Computed values

Calculations on monoclinic BaSi(PO4)2 (space group C2/m) with r2SCAN yield a volume per atom of 12.5 Å^3/atom.
With r2SCAN+rVV10, we obtain for tetragonal ordered ZnSn0.5Ge0.5As2 (space group I-4) a volume per atom of 23.6 Å^3/atom.
With r2SCAN, we obtain for tetragonal SrS3 (space group P-42_1m) a volume per atom of 22.6 Å^3/atom.
Experimentally, CaB6 (Pm-3m) has a volume of 10.21 Å³/atom (diffraction). With r2SCAN, we obtain for CaB6 (space group Pm-3m) a volume per atom of 10.1 Å^3/atom.